[LDA] Sc2AlIn3N6 (C2/m): volume = 11.2 Å³ per atom
[CHGNet 0.3.0 (machine-learned potential)] antifluorite Rb₂O: volume = 27.2 Å³ per atom [experimental value: volume 25.52 Å³/atom (diffraction)]
[PBE] AgNaCl₂ (P4/mmm), +2.4% equibiaxial strain in (110): volume = 23.4 Å³ per atom
[PET-OMAD-S (machine-learned potential)] K₂S₃ (Pnma): volume = 26.1 Å³ per atom [experimental value: K2S3 (Cmc21): volume 27.08 Å³/atom (diffraction)]